DFT results

| formula | symmetry | system | functional | remark | result | expt. |
|---|---|---|---|---|---|---|
| SrCaCu₂Sb₂ | P3̄m1, no. 164 | +2% uniaxial strain parallel to [0001] | PBE | - | elastic strain energy 1.616 meV/atom; tension-positive uniaxial stress 1.030 GPa | - |
| MoSSe | - | two-dimensional (2D) nanosheet, uniaxial Δa/a_0 = +2.4%, with a the shortest lattice vector | PBE | doubtful | ionization potential (IP) 5.23 eV | - |
| ReSSe | P6̄m2, no. 187 | - | LDA | doubtful: it includes the strain energy of another functional's geometry | formation energy from the elements -0.29 eV/atom | - |
| NbVO₅ | Pnma, no. 62 | +2.4% biaxial strain parallel to (001) | PBEsol | - | a 12.18 Å; unit cell dimension b 5.685 Å; unit-cell edge length c 6.776 Å; crystallographic density D_x 3.168 g/cm3; average nearest-neighbor distance 1.769 Å; shortest V nearest-neighbour distance 1.695 Å | - |
| BaSrNbO₄ | I4mm, no. 107 | - | PBE | - | formation energy from the elements -2.77 eV/atom | - |
| FeSi-type ruthenium monosilicide | - | - | PET-MAD-S 1.6 (machine-learned potential) | - | compression modulus 162 GPa | - |
| AlN | Fm-3m | -3% biaxial strain in the (001) plane | PBEsol+D3(BJ) | - | computed E_g (direct) 6.141 eV | AlN (F-43m): smallest direct gap 5.93 eV (film, spectroscopic ellipsometry) |
| Mg₃Cu₃S₅Se | P3m1, no. 156 | - | PET-OMat-S (machine-learned potential) | without LO-TO splitting | highest Γ-point phonon frequency 376 1/cm | - |
| KCdSb | P4/nmm, no. 129 | - | PBEsol | - | a 4.776 Å; unit-cell edge length c 8.193 Å; crystallographic density D_x 4.856 g/cm3; average nearest-neighbor distance 3.146 Å; shortest Sb nearest-neighbour distance 2.949 Å; maximum distance from Sb to its first-shell neighbors 2.949 Å | a = 4.778, c = 8.277 Å (tetragonal, powder XRD) |
| LaLuAl₂O₆ | I4̄2m, no. 121 | -2.4% biaxial strain parallel to (100) | PBEsol | doubtful | elastic strain energy 17.41 meV/atom | - |
| TaW₂MoS₈ | P6̄m2, no. 187 | -0.5% biaxial strain parallel to (0001) | GFN1-xTB (tight binding) | - | volume 17.0 Å³/atom | - |
| CsCdF₂I | Pmmm, no. 47 | -0.5% biaxial strain parallel to (001) | PBE | - | computed E_g (direct) 2.257 eV | - |
| Na₂Ta₂P₃Cl₃ | Amm2, no. 38 | - | r2SCAN | - | DOS within ~0.2 eV of E_F 0.334 states/eV per atom | - |
| CeNO₄ | Cmcm, no. 63 | - | PBE | - | formation energy from the elements -1.62 eV/atom | - |
| NbMoSe2Te2 | P-6m2 | +1% biaxial strain in the (0001) plane | rev-vdW-DF2 | - | DOS within ~0.2 eV of E_F 0.575 states/eV per atom; elastic strain energy 2.105 meV/atom; avg. in-plane stress (+ = tension) 1.594 GPa | - |
| SrTiO₂ | R3m, no. 160 | - | MACE-MPA-0 (machine-learned potential) | - | elastic constant C44 32.70 GPa; ν_VRH 0.334; v_L (polycrystal) 5.378 km/s; polycrystalline shear wave velocity 2.683 km/s; Debye temperature (elastic) 350.2 K | - |